orthorhombic InCuSSe in Pmm2, orthorhombic, -1.5% uniaxial deformation along [100] by DFT (PBEsol) → lowest ω<sub>opt</sub>(Γ) (< 0 if imaginary) 53.19 1/cm
tetragonal Sn<sub>2</sub>LaKO<sub>6</sub> in P4/mmm, tetragonal, +2% uniaxial deformation along [001] by DFT (PBEsol) → strain energy per atom 3.968 meV per atom, uniaxial stress (tension positive) 4.636 GPa
GeSiC2 in P-6m2, +1.5% biaxial strain in the (0001) plane, other dimensions held by PBE+D3(BJ) → theoretical minimum direct energy gap 1.422 eV
trigonal MoTiN<sub>2</sub> in P-3m1, trigonal, 25% unlike-species pairs, P-3m1 ordering by DFT (PBEsol) → density 7.429 g/cm^3, ⟨d<sub>NN</sub>⟩ 2.127 Å
monoclinic Ti<sub>6</sub>ZrN<sub>7</sub> in C2/m, monoclinic, biaxially strained by +0.8% in the (001) plane by GFN1-xTB (tight binding) → strain energy per atom 1.997 meV per atom, average in-plane normal stress (+ tensile, − compressive) 3.311 GPa
orthorhombic NbHf<sub>2</sub>TaSi<sub>4</sub> in Pmmm, orthorhombic by DFT (r2SCAN) → theoretical band gap 0.0 eV
orthorhombic ordered Pd<sub>2</sub>Ge<sub>0.5</sub>Si<sub>0.5</sub> in Pmn2<sub>1</sub>, orthorhombic, in the unit cell of Ni<sub>4</sub>GeSi by DFT (PBEsol) → electronic density of states near the Fermi level (within about 0.4 eV) 0.248 states/eV per atom
InGaSe2, sheet by rSCAN (remark: doubtful) → ionization potential (IP) 6.1 eV
orthorhombic VTiSi<sub>4</sub> in F222, orthorhombic, in the unit cell of TiNbSi<sub>4</sub> by DFT (LDA) → ⟨d<sub>NN</sub>⟩ 2.530 Å, mean distance between the vanadium site and the 10 closest atoms 2.665 Å
tetragonal Fe<sub>2</sub>Ti<sub>2</sub>Ba<sub>2</sub>As<sub>4</sub>O in I4/mmm, tetragonal, +4.5% shear deformation between [001] and [110] by DFT (PBEsol) → theoretical band gap 0.0 eV; vs measured: unstrained Fe2Ti2Ba2As4O (I4/mmm): band gap 0 eV (a metal, no gap)
GaInSSe, two-dimensional crystal, isotropic in-plane strain of +1% by DFT (PBEsol) → harmonic average of the effective mass of holes over crystal directions 0.283 m₀, strain energy per atom 1.346 meV per atom, mean in-plane 2D stress (positive = tensile) 0.799 N/m
orthorhombic Sb<sub>2</sub>Fe<sub>2</sub>Ga<sub>2</sub>O<sub>9</sub> in Pbam, orthorhombic by PBE+U → lattice parameter a 8.221 Å, b lattice parameter 8.329 Å, lattice parameter c 6.002 Å
rhombohedral In2AlGaO6 in R3, No. 146, +2.4% biaxial strain in the (0001) plane by DFT (PBEsol) → atomic volume 11 Å³ per atom
Mn2AlBi in Pmn21 by DFT (PBEsol) → electronic density of states near the Fermi level (within about 0.2 eV) 1.091 states/eV per atom, spin polarization P close to the Fermi level -48.35 %, largest single-site spin moment (m<sub>max</sub>) 3.048 μB
monoclinic Ni<sub>3</sub>PtGeSi<sub>3</sub> in Pm, monoclinic, biaxially strained by +1% in the (001) plane by PET-OMat-S (machine-learned potential) → atomic volume 13 Å³ per atom
rhombohedral Cr<sub>2</sub>NbHf<sub>2</sub>C<sub>5</sub> in R3m, rhombohedral, moments aligned ferromagnetically by DFT (PBEsol) (remark: doubtful: it includes the strain energy of another functional's geometry) → E<sub>form</sub> -0.5 eV atom⁻¹
8H-SiC in P63mc, -1.5% uniaxial strain along [0001] by PET-OMAD-S (machine-learned potential) → atomic volume 10 Å³ per atom; vs measured: unstrained SiC (8-layer polytype, P63mc): volume 10.34 Å³/atom (diffraction)
Hf3TiO8 in Pmm2 by MACE-MPA-0 (machine-learned potential) → atomic volume 11 Å³ per atom
monoclinic CoMnOS in Cm, monoclinic, +2% [010] uniaxial strain, lateral dimensions fixed by PBE+D2 → net magnetic moment μ 0.0 Bohr magnetons per atom
BTiN2Cl in I-4m2 by HSEsol → theoretical band gap 2.4 eV
tetragonal SnHf<sub>2</sub>SiO<sub>8</sub> in I-4m2, tetragonal by DFT (PBEsol) → harmonic average of the effective mass of holes over crystal directions 3.506 m₀
rhombohedral WIrLi<sub>2</sub>O<sub>6</sub> in R-3, rhombohedral by PET-OMat-S (machine-learned potential) → C<sub>44</sub> 115.7 GPa
hexagonal Sr<sub>2</sub>BaCl<sub>6</sub> in P-6, hexagonal, biaxially strained by -1.5% in the (0001) plane by DFT (PBEsol) → average electron effective mass 0.56 m₀
rhombohedral Al<sub>3</sub>Ga<sub>4</sub>P<sub>7</sub> in R3m, rhombohedral, biaxially strained by -1% in the (0001) plane by PET-OMat-S (machine-learned potential) → strain energy per atom 2.385 meV per atom, average in-plane normal stress (+ tensile, − compressive) -1.868 GPa